Calculated properties

Compound & Space group & Case & measured & Functional & Remark & Result \\
\hline
indium phosphide (InP) & - & +2.4% uniaxial strain along [001], other dimensions held & - & DFT-PBEsol & - & lowest zone-centre optic mode frequency (negative when imaginary) 286.1 cm^-1 \\
NbW & Cmmm & - & - & PET-OMat-S (machine-learned potential) & - & lowest zone-centre optic mode frequency (negative when imaginary) 152.5 cm^-1 \\
InTaC2 & P63mc & - & - & DFT-PBEsol & - & lowest zone-centre optic mode frequency (negative when imaginary) 46.24 cm^-1 \\
Ti$_{2}$W$_{3}$ & No. 12 & - & - & DFT-PBE & - & lowest zone-centre optic mode frequency (negative when imaginary) 117.9 cm^-1 \\
InGa$_{3}$Al$_{2}$N$_{6}$ & No. 156 & - & - & PET-MAD-S 1.6 (machine-learned potential) & - & lowest zone-centre optic mode frequency (negative when imaginary) 68.71 cm^-1 \\
parascandolaite (potassium magnesium fluoride) & - & -1.5% uniaxial strain along [110] & unstrained KMgF3 (Pm-3m): electronic permittivity = 1.85 (single crystal, infrared reflectivity at room temperature), refractive index = 1.392 (at 589 nm) & DFT-PBEsol & - & lowest zone-centre optic mode frequency (negative when imaginary) 143.8 cm^-1; ⟨ε$_{∞}$⟩ 2.101; zero-frequency electronic refractive index (directional average) 1.449 \\
Bi$_{2}$SeTe$_{2}$ & - & nanosheet & - & DFT-PBEsol & - & lowest zone-centre optic mode frequency (negative when imaginary) 39.64 cm^-1 \\
HfTiGe2 & Cmmm & - & - & PET-MAD-S 1.6 (machine-learned potential) & - & lowest zone-centre optic mode frequency (negative when imaginary) -47.02 cm^-1 \\
Z phase (NbCrN) & - & -0.5% biaxial strain in the (001) plane & - & DFT-r2SCAN & - & lowest zone-centre optic mode frequency (negative when imaginary) 143.2 cm^-1 \\
layered lithium cobalt oxide & - & +3% biaxial strain in the (0001) plane, other dimensions held & - & DFT-PBE & - & lowest zone-centre optic mode frequency (negative when imaginary) 172.3 cm^-1 \\
CuMg & No. 221 & +2.25% shear strain between [001] and [110] & - & DFT-PBEsol & - & lowest zone-centre optic mode frequency (negative when imaginary) 233.3 cm^-1 \\
Sc$_{4}$BN$_{5}$ & No. 12 & - & - & PET-MAD-S 1.6 (machine-learned potential) & - & lowest zone-centre optic mode frequency (negative when imaginary) -611.1 cm^-1 \\
2H-tin disulfide & No. 164 & +3% shear strain between [11-20] and [1-100] & - & PBE+D3(BJ) & - & lowest zone-centre optic mode frequency (negative when imaginary) 191.6 cm^-1 \\
antimony trisulfide (Sb$_{2}$S$_{3}$) & - & nanosheet, +1% biaxial strain in its plane & - & PBEsol+D3 & - & lowest zone-centre optic mode frequency (negative when imaginary) 58.81 cm^-1 \\
graphite (carbon) & No. 194 & - & - & rev-vdW-DF2 & - & lowest zone-centre optic mode frequency (negative when imaginary) 46.46 cm^-1 \\
Ge2Al2O5 & P-3m1 & - & - & rVV10 & - & lowest zone-centre optic mode frequency (negative when imaginary) -151.1 cm^-1 \\
Cu3In & Pm-3m & - & - & MACE-MPA-0 (machine-learned potential) & - & lowest zone-centre optic mode frequency (negative when imaginary) 95.56 cm^-1 \\
CaHgC2O6 & R-3 & - & - & SevenNet-0 (machine-learned potential) & - & lowest zone-centre optic mode frequency (negative when imaginary) 79.60 cm^-1 \\
L12 PdPt$_{3}$ & - & - & - & RPBE & - & lowest zone-centre optic mode frequency (negative when imaginary) 122.8 cm^-1 \\
niobium iron antimonide half-Heusler & - & - & - & DFT-r2SCAN & - & lowest zone-centre optic mode frequency (negative when imaginary) 209.0 cm^-1 \\
LaGd3O6 & P3m1 & - & - & MACE-MPA-0 (machine-learned potential) & - & lowest zone-centre optic mode frequency (negative when imaginary) 51.43 cm^-1 \\
Ge$_{2}$CO$_{2}$ & No. 119 & - & - & PBE+D3 & - & lowest zone-centre optic mode frequency (negative when imaginary) 168.2 cm^-1 \\
MgZnAl$_{4}$S$_{8}$ & No. 216 & - & - & DFT-PBEsol & - & lowest zone-centre optic mode frequency (negative when imaginary) 123.3 cm^-1; ⟨ε$_{∞}$⟩ 6.108; zero-frequency electronic refractive index (directional average) 2.471; refractive index difference n$_{e}$ − n$_{o}$ 0.000 \\
gallium-I & - & -3.6% biaxial strain in the (001) plane, other dimensions held & - & SevenNet-0 (machine-learned potential) & doubtful: it relaxed to a cell whose proportions differ from the given one's by over 8% & lowest zone-centre optic mode frequency (negative when imaginary) 61.56 cm^-1 \\
LiPtInGa & No. 216 & on the lattice of LiPtAgGa & - & DFT-PBE & - & lowest zone-centre optic mode frequency (negative when imaginary) 131.1 cm^-1 \\
Ba$_{2}$ZrTiO$_{6}$ & No. 123 & +1% biaxial strain in the (100) plane & - & PET-MAD-S 1.6 (machine-learned potential) & - & lowest zone-centre optic mode frequency (negative when imaginary) -308.8 cm^-1 \\
Pd$_{2}$Ni$_{2}$SiGe$_{3}$ & No. 6 & - & - & MACE-MPA-0 (machine-learned potential) & - & lowest zone-centre optic mode frequency (negative when imaginary) 94.90 cm^-1 \\
Ti$_{2}$W$_{2}$Cu & No. 8 & - & - & EAM (force field) & doubtful: it relaxed to a cell whose proportions differ from the given one's by over 8% & lowest zone-centre optic mode frequency (negative when imaginary) 115.7 cm^-1 \\
lithium tetrachlorogallate (LiGaCl$_{4}$) & - & nanosheet & - & DFT-PBE & - & lowest zone-centre optic mode frequency (negative when imaginary) 74.22 cm^-1 \\
Sc$_{3}$LaO$_{6}$ & No. 146 & - & - & MACE-MPA-0 (machine-learned potential) & - & lowest zone-centre optic mode frequency (negative when imaginary) 111.2 cm^-1 \\
rhenium trioxide (ReO$_{3}$) & No. 182 & - & - & DFT-r2SCAN & - & lowest zone-centre optic mode frequency (negative when imaginary) 202.6 cm^-1 \\
zirconium disulfide (ZrS$_{2}$) & - & nanosheet, on the lattice of SnS2 & - & DFT (LDA) & - & lowest zone-centre optic mode frequency (negative when imaginary) 162.3 cm^-1 \\